Calculated properties

compound & symmetry & system & theory & volume [Å3/atom] & experiment \\
\hline
SnTe (tin(II) telluride) & #62 & uniaxial strain ∥ [010]: +1% & r2SCAN+rVV10 & 32 & unstrained SnTe (Fm-3m): volume 31.11 Å³/atom (diffraction) \\
TiZnIn$_2$ & #123 & - & HSE & 19 & - \\
C8H4N2S2 & P21/c & - & r2SCAN+D3(BJ) & 11 & volume 11.69 Å³/atom (153 K, diffraction) \\
Hf3Zr3PtSb2 & P-62m & - & PET-OMat-S (machine-learned potential) & 22 & - \\
Sb$_3$Se$_3$O & #176 & - & GGA-PBEsol & 26 & - \\
Ge$_6$SSe$_2$Te$_3$ & #12 & - & GGA-PBEsol & 23 & - \\
C$_8$H$_6$S$_2$ & #14 & uniaxial strain ∥ [001]: -0.75% & HSE06+D3 & 12 & unstrained C8H6S2 (P21/c): volume 11.85 Å³/atom (173 K, diffraction) \\
Li2AgF3 & P-3m1 & at 6 GPa & r²SCAN & 9 & - \\